DFT results

| crystal | space group | case | theory | remark | result | lab value |
|---|---|---|---|---|---|---|
| tetragonal strontium rhodium cobalt silicide (SrRhCoSi2) | No. 119 | neutral cobalt-site vacancy, 25-atom simulation cell, with respect to the elemental phases | AM05 | doubtful: it includes the strain energy of another functional's geometry | defect formation enthalpy ΔHf 2.0 eV | - |
| cubic CuBC4N4 (copper(I) tetracyanoborate) | No. 215 | gallium atom occupying a nitrogen lattice site, 1-in-16 replacement | r2SCAN+D3(BJ)-ATM | - | substitutional energy 4.2 eV | - |
| tetragonal ordered Sn0.25Si0.25Ge0.5 | No. 115 | aluminum atom occupying a silicon lattice site (site 1 of 2), 1-in-8 replacement | r2SCAN | - | substitutional energy 0.1 eV | - |
| scandium nickel carbide (ScNiC2) | - | thin film exposing the (100) face, approximately 8 Å thick | PBEsol | - | near-Fermi-level density of states (DOS, window half-width ≈ 0.2 eV) 0.493 states/eV per atom | - |
| HfZrNi2Ge4 | P4mm | Mn substituting for Ni, 1 in 8 | GAM | - | near-Fermi-level density of states (DOS, window half-width ≈ 0.4 eV) 0.592 states/eV per atom | - |
| rhombohedral Y4SeS2(11-20) surface | No. 166 | film thickness 3.8 Å | r2SCAN | - | mean NN distance 2.680 Å; film thickness measured between the outermost atomic centers 2.259 Å; separation of the closest pair of atoms 2.635 Å | - |
| H8CdCuO4Cl4 | P-1 | S substituting for O (2-fold site), 1 in 8 | DD-RSH-CAM | doubtful | computed largest spacing between adjacent energy levels near the Fermi level 6.067 eV | - |
| monoclinic VSi2O6(001) surface | No. 15 | film thickness 10.0 Å | PBEsol | - | magnetization M 0.1 μB/atom | - |
| PdAu2Zn6 | C2/m | (100) surface, 8.3 Å film | r2SCAN | - | electron work function 4.2 eV | - |
| hexagonal Hf4GeC2Bi | No. 187 | antimony atom occupying a germanium lattice site, 1-in-4 replacement | vdW-DF3-opt1 | - | near-Fermi-level density of states (DOS, window half-width ≈ 0.4 eV) 0.433 states/eV per atom | - |
| W2PdPt5 | C222 | - | HSE06 | doubtful: it includes the strain energy of another functional's geometry | WPd3–WPt3 mixing energy (I4/mmm endmembers as reference) -13.42 meV/atom | - |
| BaCaZnBi2 | Cmc21 | (100) surface, 9.5 Å film | LDA | doubtful: it includes the strain energy of another functional's geometry | E_surf 0.8 J m-2 | - |
| orthorhombic ordered In0.875Ga0.125P0.5As0.5 | No. 25 | selenium atom occupying an arsenic lattice site (next to 4 In), 1-in-8 replacement | HSE06 | - | computed largest spacing between adjacent energy levels near the Fermi level 0.789 eV; computed E_LUMO − E_HOMO 0.000 eV | - |
| rhombohedral lanthanum cobaltate | - | - | PBEsol | - | average volume per atom 11 A^3/atom | LaCoO3 (Pm-3m): volume 11.15 Å³/atom (diffraction) |
| orthorhombic Sc-Pt-Al compound ScPtAl(001) surface | No. 62 | film thickness 15.0 Å | r2SCAN+SOC | doubtful: it includes the strain energy of another functional's geometry | E_surf 1.7 J m-2 | - |
| CaZn2GaSi | I-4m2 | (100) surface, 4.0 Å film | HSEsol | doubtful | near-Fermi-level density of states (DOS, window half-width ≈ 0.2 eV) 0.317 states/eV per atom | - |
| monoclinic AsOF | No. 14 | phosphorus atom occupying an oxygen lattice site, x_P = 12.5% | r2SCAN+D3(BJ) | - | cell parameter along the b axis 4.682 Å; average of the 2 shortest interatomic distances from the doping site 2.338 Å; relative change in volume per atom 7.157 % | - |
| triclinic ordered Hf1.5Zr0.5Fe2Cu | No. 1 | - | r2SCAN+rVV10 | - | average volume per atom 15 A^3/atom | - |
| cubic Sc-Pt-Ni-Sn compound ScPtNiSn | No. 216 | manganese atom occupying a scandium lattice site, 1-in-8 replacement | r2SCAN | - | near-Fermi-level density of states (DOS, window half-width ≈ 0.4 eV) 0.538 states/eV per atom; spin polarization near the Fermi level 0.32 %; net μ_spin per cell 4.383 μB; largest on-site spin moment 3.777 μB | - |
| triclinic ordered Hf0.875Zr0.125N | No. 2 | neutral nitrogen-site vacancy (site 1 of 4), 32-atom simulation cell, with respect to the elemental phases | PBEsol | - | defect formation enthalpy ΔHf 3.3 eV | - |
| hexagonal ordered MnCoSi0.5Ge0.5(11-20) surface | No. 187 | film thickness 4.0 Å | r2SCAN | - | computed E_gap 0.0 eV | - |
| TaNb2Fe8Al | P3m1 | Cu substituting for Fe (site 2 of 4), 1 in 24 | r2SCAN+rVV10 | - | near-Fermi-level density of states (DOS, window half-width ≈ 0.4 eV) 0.771 states/eV per atom; spin polarization near the Fermi level 15.16 %; net μ_spin per cell 43.79 μB; largest on-site spin moment 2.466 μB | - |
| Sn2GeSi | P21/m | (010) surface, 8.6 Å film, hydrogen-capped | SevenNet-0+D3(BJ) (machine-learned potential) | - | surface energy referenced to the bulk and molecular H2 0.334 J m-2 | - |
| orthorhombic lanthanum yttrium iridium oxide (La2YIrO7) | No. 40 | - | r2SCAN+rVV10 | - | computed E_gap 0.0 eV | - |